Simulation summary

| compound | symmetry | case | functional | lattice constant a [Å] | density [g/cm³] | mean distance to the nearest neighbour [Å] | shortest distance from Ta to its first shell of neighbours [Å] | longest distance from Ta to its first shell of neighbours [Å] | lab value |
|---|---|---|---|---|---|---|---|---|---|
| sulvanite-type Cu₃TaSe₄ | P-43m | uniaxially strained by -1% along [111] | DFT (PBE) | 5.710 | 6.131 | 2.461 | 2.460 | 2.461 | unstrained Cu3TaSe4 (P-43m): a = 5.661 Å (single crystal, 298 K, single-crystal X-ray diffraction) |